rock-salt CaSe, (001) in-plane biaxial strain of -1% by TASK => calculated band gap 3.28 eV; vs experiment: unstrained CaSe (NaCl structure, Fm-3m): band gap 3.85 eV (2 K, indirect, X-Gamma)
C in Fd-3m, -1% biaxial strain in the (001) plane by r²SCAN => calculated band gap 4.14 eV; vs experiment: unstrained C (diamond, Fd-3m): band gap 5.5 eV (300 K)
NaTlS2 in R-3m by LDA => calculated band gap 0.65 eV
ordered Cd0.5Zn0.5S in P3m1 by PBE0@PBE => calculated band gap 3.17 eV
hexagonal CdSe, (0001) in-plane biaxial strain of -2% by HSE06@PBE => calculated band gap 1.41 eV; vs experiment: unstrained CdSe (wurtzite, P63mc): band gap 1.75 eV (300 K)
2H-SiC in P63mc, -1.6% biaxial strain in the (11-20) plane by PBE+D4 => calculated band gap 2.21 eV; vs experiment: unstrained SiC (2H, P63mc): band gap 3.2 eV
chalcopyrite CuTlS2 by r²SCAN => calculated band gap 0.00 eV
fluorite-type SrCl2 in Fm-3m, +3% biaxial strain in the (001) plane, other dimensions held by GW (G0W0@LDA) => calculated band gap 7.41 eV; vs experiment: unstrained SrCl2 (Fm-3m): band gap 7.5 eV (Cl K and L2)
zinc-blende ZnSe in F-43m, (001) in-plane biaxial strain of +0.75% by PBE0@PBE => calculated band gap 3.05 eV; vs experiment: ZnSe (F-43m): band gap 2.7 eV (p-type)
Al2GaN3 in I4/mmm by GLLB-SC => calculated band gap 4.50 eV; vs experiment: Al2GaN3 (alloy, P63mc): band gap 4.87 eV (film, optical transmittance and reflectance)
GaAl2SbAs2 in I-4m2 by PBEsol => calculated band gap 0.88 eV
zinc-blende GaP in F-43m by r²SCAN+D3(BJ) => calculated band gap 1.89 eV; vs experiment: band gap 2.34 eV (zinc blende, 10 K)
rock-salt BaS, (001) in-plane biaxial strain of +2.4% by r²SCAN => calculated band gap 2.50 eV; vs experiment: unstrained BaS (rock salt, Fm-3m): band gap 3.8 eV (indirect)
ZnTe in F-43m, (001) in-plane biaxial strain of -1% by LDA => calculated band gap 1.30 eV; vs experiment: unstrained ZnTe (cubic, F-43m): band gap 2.26 eV (300 K)
cristobalite-type BPO4 in I-4, (001) in-plane biaxial strain of +1.5% by LDA => calculated band gap 7.69 eV
KInTe2 in I4/mcm by r²SCAN+rVV10 => calculated band gap 1.27 eV
Ga2AlP3 in P3m1 by HSE06@PBE => calculated band gap 2.25 eV
zinc-blende Si0.5Ge0.5, (001) in-plane biaxial strain of +0.5% by HSE06 => calculated band gap 1.04 eV; vs experiment: Si0.5Ge0.5 (alloy, amorphous): optical gap 1.43 eV (film, hydrogenated a-Si,Ge:H, about 50 at.% Ge, magnetron sputtered, Tauc plot)
ZnO in F-43m, (001)-plane biaxial strain: +1.5%, cell clamped out of plane by HSE06@PBE => calculated band gap 2.35 eV; vs experiment: unstrained ZnO (zinc blende, F-43m): band gap 3.27 eV
gamma-Mg2SiO4 by HSE06@PBE => calculated band gap 6.94 eV; vs experiment: Mg2SiO4 (forsterite, Pnma): band gap 8.4 eV (single crystal)
antifluorite Li2Te in Fm-3m, +1.2% uniaxial strain along [111] by HSE06 => calculated band gap 3.58 eV
B1 RbBr by HSE06@PBE => calculated band gap 5.47 eV; vs experiment: band gap 7.4 eV (rocksalt)
CdIn2Se4 in I-4, keeping the CdGa2Se4 lattice by PBE0 => calculated band gap 2.39 eV; vs experiment: unstrained CdIn2Se4 (β, I-4): band gap 1.3 eV (indirect, absorption edge)
antifluorite Li2Se in Fm-3m by r²SCAN+rVV10 => calculated band gap 3.39 eV